formula & symmetry & case & experiment & method & remark & result \\
\hline
SSeTi & - & two-dimensional (2D) nanosheet & - & DFT (PBE) & doubtful & work function φ 5.40 eV \\
ordered GaP0.25As0.75 & Pmm2, #25 & neutral interstitial Ga (Ga_{i}), 32-atom supercell, referenced to the pure elements & - & r2SCAN meta-GGA & doubtful: it includes the strain energy of another functional's geometry & ΔE_f 3.73 eV \\
BInNP & R3m, #160 & S-for-P substitution (S_{P}), S doping level: 14.3% & - & DFT (PBE) & - & lattice parameter along the a axis 3.397 Å; length of lattice vector c 17.12 Å; mean dopant–neighbour distance over the 3 closest atoms 2.212 Å; change in average atomic volume 1.051 % \\
Sb4SSeTe4 & - & Zn substituting for Sb (site 4 of 4) in a sheet, 1 in 8 & - & DFT (PBEsol) & doubtful & work function φ 5.52 eV \\
CNb2S2 & - & two-dimensional (2D) nanosheet & - & DFT (PBE) & - & DOS near E_F (about ±0.4 eV) 0.272 states/eV per atom \\
ordered W0.5Mo0.5Se2 & C2/m, #12 & - & W0.5Mo0.5Se2 (monolayer, P63/mmc): optical gap 1.63 eV (monolayer, 12 K, photoluminescence) & r²SCAN+rVV10 & - & calculated E_gap 1.04 eV \\
Al5Ga3Te4Se4 & - & sheet & - & HSE06@PBE & doubtful & ionisation energy 5.46 eV \\
B2MgO6Sr2(100) surface & C2/m, #12 & film 3.9 angstroms in thickness & - & PBE0@PBE & - & ionisation energy 5.82 eV \\
HfS4Sn & P-3m1, #164 & - & - & DFT-LDA & - & calculated largest energy gap near the Fermi level 0.730 eV; calculated HOMO-LUMO energy gap ΔE_HL 0.730 eV \\
Si & Ia-3, #206 & substitutional Al (Al_{Si}), 1 in every 32 substituted & - & PET-OMAD-S (machine-learned potential) & - & substitutional energy 0.44 eV \\
2H-AlP & - & Pb-for-Al substitution (Pb_{Al}), 1 in every 18 substituted & - & DFT (PBEsol) & doubtful & total spin moment per cell 0.233 Bohr magnetons; largest on-site spin moment 0.021 Bohr magnetons \\
face-centered cubic Rh & - & neutral single vacancy (v_{Rh}), 27-atom supercell, referenced to the pure elements & Rh (Fm-3m): vacancy formation energy 1.71 eV & MACE-MPA-0 (machine-learned potential) & - & ΔE_f 1.93 eV \\
BaCeF2O2 & R3m, #160 & - & - & SevenNet-l3i5 (machine-learned potential) & - & cell volume per atom 17.0 Å³/atom \\
InN3Sc2 & C2/m, #12 & neutral antisite Sc on the In sublattice (Sc_{In}), 24-atom supercell, referenced to the pure elements & - & DFT-LDA & doubtful: it includes the strain energy of another functional's geometry & ΔE_f -4.84 eV \\
Al2Co3Fe & P-3m1, #164 & - & - & DFT-LDA & doubtful: it includes the strain energy of another functional's geometry & formation enthalpy -0.40 eV per atom \\
Cs2O(11-20) surface & R-3m, #166 & film 4.2 angstroms in thickness & - & DFT (PBE) & - & ionisation energy 2.09 eV \\
scheelite-type GeHfO4(001) surface & - & film 8.0 angstroms in thickness & - & DFT (PBE) & - & ionisation energy 7.48 eV \\
ordered Mo2.5W0.5Re & P-4m2, #115 & - & - & DFT (PBEsol) & - & ρ 14.00 g/cc; average nearest-neighbor distance 2.557 Å; lattice parameter along the a axis 4.963 Å; length of lattice vector c 4.989 Å; mean nearest-neighbour (NN) distance of tungsten for a coordination number of 14 2.887 Å; mean nearest-neighbour (NN) distance of molybdenum for a coordination number of 14 2.889 Å \\
BSb & F-43m & (110) surface, 7.5 Å film & - & DFT (PBE) & - & calculated minimum direct band gap 0.964 eV \\
AsGaInN & R3m, #160 & - & - & DFT (PBE) & - & cell volume per atom 19.8 Å³/atom \\
NiSi2Zr(100) surface & Pmn2_1, #31 & film 7.7 angstroms in thickness & - & DFT (PBEsol) & doubtful: it includes the strain energy of another functional's geometry & surface energy per unit area 1.61 J m-2 \\
NiSiV & F-43m, #216 & - & - & optB86b-vdW & doubtful & DOS near E_F (about ±0.4 eV) 1.010 states/eV per atom; degree of spin polarisation around E_F 66.31 % \\
MoS2Se6W3 & Cm, #8 & neutral antisite Se on the S sublattice (Se_{S}) (site 2 of 2), 24-atom supercell, referenced to the pure elements & - & r2SCAN meta-GGA & doubtful: it includes the strain energy of another functional's geometry & ΔE_f 0.42 eV \\
CaPd2Si2(100) surface & I4/mmm, #139 & film 8.3 angstroms in thickness & - & MACE-MPA-0 (machine-learned potential) & - & surface energy per unit area 1.02 J m-2 \\
silver subfluoride (Ag2F) & P-3m1, #164 & (10-10) slab, film 5.1 angstroms in thickness & - & DFT (PBE) & - & surface energy per unit area 0.58 J m-2 \\
CdMgS4Zn2 & P3m1, #156 & with +1.5% equibiaxial strain applied parallel to (0001) & - & HSE06@PBE & - & calculated largest energy gap near the Fermi level 2.737 eV; calculated HOMO-LUMO energy gap ΔE_HL 2.737 eV \\
Co & Fd-3m, #227 & substitutional Ni (Ni_{Co}) (16-fold site), 1 in every 24 substituted & - & SevenNet-0 (machine-learned potential) & - & substitutional energy 0.22 eV \\
CMoW & P2_1/c, #14 & - & - & PET-MAD-S 1.6 (machine-learned potential) & - & minimum optical phonon frequency ω_min at the Γ point (imaginary modes negative) 96.28 cm-1 \\
Co3Ni2Si10 & P-1, #2 & Cu-for-Ni substitution (Cu_{Ni}), 1 in every 4 substituted & - & r2SCAN meta-GGA & - & substitutional energy 1.62 eV \\
ordered Ga0.5Al1.5O3 & R3, #146 & Si-for-Al substitution (Si_{Al}) (site 2 of 3), 1 in every 12 substituted & Ga0.5Al1.5O3 (alloy, R-3c): band gap 7.88 eV (film, XPS energy-loss onset) & DFT-LDA & - & calculated largest energy gap near the Fermi level 4.307 eV; calculated HOMO-LUMO energy gap ΔE_HL 0.000 eV \\
Ba2S6ScTa(11-20) surface & R-3, #148 & film 3.5 angstroms in thickness & - & WC & doubtful: it includes the strain energy of another functional's geometry & surface energy per unit area 0.88 J m-2 \\
La2Sn(10-10) surface & P6_3/mmc, #194 & film 4.9 angstroms in thickness & - & PET-MAD-S 1.6 (machine-learned potential) & - & surface energy per unit area 0.95 J m-2 \\